Computed values

ordered AlAs0.5P0.5 (#115), neutral missing Al atom (V(Al)), aluminum-rich environment by r²SCAN => ΔEf 4.96 eV
NaSn2As3 (#36) by r2SCAN+rVV10 => density 4.67 g/cc, signed distance to the hull of all other phases (positive above) 100 meV/atom, crystal binding energy relative to isolated atoms 3.05 eV atom⁻¹
Te4S5 (#5) by HSE06 => calculated smallest direct gap 1.40 eV
Sc3Mg2Mo6In4C6 (P-3c1) by r²SCAN => largest site-resolved magnetic moment 0.18 μ_B, magnetic polarization J 0.00 T, spin polarization ratio at the Fermi energy (absolute value) 0.00 %, lowest energy among non-FM spin configurations, referenced to FM -5 meV per magnetic atom
Mg4MnO5 (#87) by r2SCAN+rVV10 => interband spacing to the next-higher band at the electron band edge 0.75 eV, minimum splitting between the top two valence bands near the VBM 0.16 eV, lowest hole effective mass in any crystal direction 1.09 m_e, abs(Ev↑ − Ev↓) 0.00 eV, splitting between the top two valence bands at the VBM 0.25 eV
Rb3VSe4 (I-43m) by r²SCAN => magnetization M 0.00 Bohr magnetons per atom
TiRh (#123) by r²SCAN (remark: the magnetic order is undecided) => magnetization M 0.00 Bohr magnetons per atom
Al16O23 (#5) by r2SCAN+rVV10 => shear elastic modulus 157 GPa, tensile modulus 389 GPa
CaYAlTiO6 (#7) by r²SCAN => high-frequency dielectric constant ε∞ (r2SCAN) 4.50
Sr19O18(O2)2 (P4/mmm) by r²SCAN => formation energy per atom -2.73 eV atom⁻¹
La2Ni2Cu (Cmcm) by r²SCAN => magnetization M 0.00 Bohr magnetons per atom
Ti4Fe3Co(01-15) slab (#166) by r²SCAN => γ_surf 2.54 J/m2
ZrTi2Ru3 (Cmmm) by r²SCAN => mean E_vac for a set of vacancies 2.26 eV
CsIn3Br6 (#58) by r2SCAN+rVV10 => density 4.48 g/cc, signed distance to the hull of all other phases (positive above) 50 meV/atom, crystal binding energy relative to isolated atoms 2.86 eV atom⁻¹
HfSiTe (hafnium silicon telluride) (#129) by vdW-DF-cx => sliding barrier ΔE_slide 14.43 meV/Å², sliding barrier ΔE_slide (larger value if there are two inequivalent gaps) 14.43 meV/Å²
LiTiRhGe (#216) by r²SCAN => magnetization M 0.00 Bohr magnetons per atom
AgWS2I (#13), H interstitial (H(i)) by the study of a defect (r2SCAN+rVV10, against HSE06's band edges) => ΔHf of the defect at EF = E_VBM + Eg/2 in its most favorable growth limit 1.87 eV
Li4CaMg2Si2N6 (#12) by PBEsol ΔSCF, scaled to measurement => estimated position of the lowest-energy 4f–5d absorption of trivalent cerium 1.91 eV
Cs2Sr3Si4Te4O24 (#148) by HSE06 => calculated smallest direct gap 4.87 eV
Y5Rh4 (Pnma) by r²SCAN => shear elastic modulus 28 GPa, tensile modulus 76 GPa
La6MoO12 (#148) by HSE06 => calculated Eg 3.92 eV
Sc2CO (#141) by r²SCAN => density 4.12 g/cc, crystal binding energy relative to isolated atoms 6.77 eV atom⁻¹, density of states at the Fermi level 0.031 per eV per atom
TiW2Al (#225) by r²SCAN => formation energy per atom 0.23 eV atom⁻¹
Y10Rh3Pd27 (#87) by r²SCAN => shear elastic modulus 58 GPa, tensile modulus 153 GPa